formula & space group & case & theory & remark & E_vac − E_VBM [eV] & measured \\
\hline
w-boron nitride & P6_3mc, hexagonal & (11-20) surface plane, 8.9 Å thick layer & HSE06@PBE & - & 7.52 & - \\
potassium aluminum tetrafluoride & I-4m2, tetragonal & (100) surface plane, 18.3 Å thick layer & r2SCAN+rVV10 & - & 9.36 & - \\
β-lead monoxide & - & 2D form, 2 monolayers & r2SCAN+D3(BJ) & - & 4.96 & - \\
Rb2PdC2 & P-3m1 & (11-20) surface, 10.9 Å film & PBE & - & 2.34 & - \\
antifluorite magnesium germanide & Fm-3m, cubic & (111) surface plane, 7.3 Å thick layer & PBEsol & - & 3.41 & - \\
In2GaAlN4 & P3m1, trigonal & (11-20) surface plane, 8.4 Å thick layer & HSE06@PBE & - & 6.13 & - \\
beta-silicon nitride & - & (0001) surface plane, 4.4 Å thick layer & PW91 & - & 5.89 & - \\
MgZnO2 & P4/mmm & (110) surface, 4.3 Å film & PBE & - & 4.66 & - \\
rock-salt BaSe & Fm-3m & (001) surface, 6.6 Å film & PBE+rVV10L & - & 4.18 & BaSe (cubic, Fm-3m): ionisation energy 4.7 eV (298 K, photoelectric threshold) \\
RbLuOS & R3m, rhombohedral & (11-20) surface plane, 7.4 Å thick layer & PBE & - & 4.23 & - \\
zinc-blende aluminum antimonide & - & (110) surface plane, 13.1 Å thick layer & HSE06@PBE & - & 5.13 & ionisation energy 5.22 eV ((110) face) \\
beta-platinum diiodide & P2_1/c, monoclinic & (010) surface plane, 12.8 Å thick layer & PBE & - & 5.46 & - \\
wurtzite GaP & P63mc & (10-10) surface, 10.1 Å film & rev-vdW-DF2 & - & 5.33 & GaP (F-43m): ionisation energy 5.86 eV \\
cadmium(II) chloride & Pnnm, orthorhombic & (001) surface plane, 7.8 Å thick layer & HSE06 & - & 8.66 & - \\
GaAl2Sb3 & P3m1, trigonal & (11-20) surface plane, 8.8 Å thick layer & r2SCAN & - & 4.99 & - \\
Al3PAs2 & I-4m2, tetragonal & (100) surface plane, 5.9 Å thick layer & r2SCAN & - & 5.67 & - \\
bismuth phosphide & R3m, rhombohedral & (11-20) surface plane, 6.1 Å thick layer & SCAN & - & 4.77 & - \\
O1-nickel dioxide & - & 2D form, 2 monolayers & LDA+U & - & 8.83 & - \\
M'-yttrium tantalate & - & (010) surface plane, 5.4 Å thick layer & PBE & - & 7.45 & - \\
Cd3F2Br4 & I4/mmm & (100) surface, 4.0 Å film & PBEsol & - & 6.39 & - \\
Cs2TeI6 & Fm-3m & (111) surface, 20.1 Å film & PW91 & - & 5.67 & - \\
W2Se3S & Cm & sheet, 2 layers & optB86b-vdW & doubtful & 5.44 & - \\
CdHgS2 & P3m1, trigonal & (11-20) surface plane, 4.2 Å thick layer & HSE06 & - & 6.45 & - \\
thallium indium diselenide & I4/mcm, tetragonal & (101) surface plane, 7.6 Å thick layer & PBEsol & - & 4.84 & - \\